First-principles data

compound, symmetry, case, experiment, theory, remark, top optical phonon [cm-1]
CdCl2-type NiCl2, R-3m, +2% biaxial strain in the (0001) plane, -, LDA, without LO-TO splitting, 273
Al2SSe, P-6m2, -, -, PBE+D3(BJ), without LO-TO splitting, 483
CHfN2Ti2, P3m1, -, -, PET-OMat-S (machine-learned potential), without LO-TO splitting, 627
Nb-Mn-Co-Al compound NbMnCoAl, F-43m, under biaxial strain of -0.5% in the (001) plane, -, PBEsol, without LO-TO splitting, 343
CuOSSb, R3m, at 2 GPa, -, SevenNet-0 (machine-learned potential), without LO-TO splitting, 286
tungsten molybdenum telluride WMoTe4, P-6m2, -, -, LDA+SOC, without LO-TO splitting, 292
B2 MnNi, -, under biaxial strain of +2% in the (001) plane, -, MEAM (force field), without LO-TO splitting, 315
As2BrClZr2, -, 2D form, -, LDA, without LO-TO splitting, 280
AlAsInSb, P3m1, [11-20] axis strained uniaxially by +1%, -, LDA, without LO-TO splitting, 303
molybdenum manganese phosphide MoMnP2, P-3m1, -, -, PET-OMat-S (machine-learned potential), without LO-TO splitting, 444
yttrium scandium gallium nitride Y3ScGa2N6, Pmmm, -, -, PET-MAD-S 1.6 (machine-learned potential), without LO-TO splitting, 643
AlInPSb, Pmm2, under biaxial strain of +2% in the (001) plane, -, r2SCAN, without LO-TO splitting, 345
AsBGaSb, P3m1, -, -, LDA, without LO-TO splitting, 724
Ru4GePb, P-6, -, -, PET-OMat-S (machine-learned potential), without LO-TO splitting, 326
Pb2STe, R-3m, -, -, PET-OMat-S (machine-learned potential), without LO-TO splitting, 153
magnesium zinc oxide MgZn2O3, Imm2, under biaxial strain of +1% in the (001) plane, -, PBE, without LO-TO splitting, 519
As2O3, -, sheet, -, SevenNet-0+D3(BJ) (machine-learned potential), without LO-TO splitting, 750
GeSi2Sn, P3m1, at 4 GPa, -, LDA+SOC, without LO-TO splitting, 476
CuO, P42/mmc, +1.5% biaxial strain in the (001) plane, "unstrained CuO (monoclinic (tenorite), C2/c): highest zone-centre phonon = 625 cm⁻¹ (powder, 300 K, Raman spectroscopy)", PET-OMAD-S (machine-learned potential), without LO-TO splitting, 534
hexagonal tungsten carbide, P-6m2, under biaxial strain of -3% in the (0001) plane, -, LDA, without LO-TO splitting, 666
V2WNb, Fm-3m, -, -, PET-OMat-S (machine-learned potential), without LO-TO splitting, 259
nickel diarsenide (NiAs2), Fm-3m, "uniaxial ε_[110] = +1.5%, ε⊥ = 0", -, PBEsol, without LO-TO splitting, 176
InScO3, P63/mmc, on the lattice of InAlO3, -, PBE, without LO-TO splitting, 775
magnesium tin sulfide MgSnS2, P4mm, -, -, rev-vdW-DF2, without LO-TO splitting, 366
tetragonal germanium(IV) sulfide, I-42d, -, -, PBEsol, without LO-TO splitting, 402
lithium silver oxide LiAgO, I4/mmm, -, -, MACE-MPA-0+D3(BJ) (machine-learned potential), without LO-TO splitting, 688
zirconium hafnium nitride ZrHf2N4, Pm, -, -, PET-OMat-S (machine-learned potential), without LO-TO splitting, 832
S2Se2TeZn5, I-4m2, -, -, PBEsol, without LO-TO splitting, 302
wurtzite GeSi, -, [0001] axis strained uniaxially by -1.2%, "Si0.5Ge0.5 (diamond-type random alloy, Fd-3m): highest zone-centre phonon = 490 cm⁻¹ (film, 300 K, Raman scattering)", PBE, without LO-TO splitting, 405
Ba-Zr-Al compound BaZrAl6, P4/mmm, -, -, PET-OMat-S (machine-learned potential), without LO-TO splitting, 265
rubidium niobium oxide Rb3NbO8, I-42m, at the lattice parameters of K3NbO8, "unstrained Rb3NbO8 (I-42m): highest zone-centre phonon = 838 cm⁻¹ (powder, Raman)", PBEsol, without LO-TO splitting, 922
MgZnSSe, P3m1, -, -, PBEsol, without LO-TO splitting, 378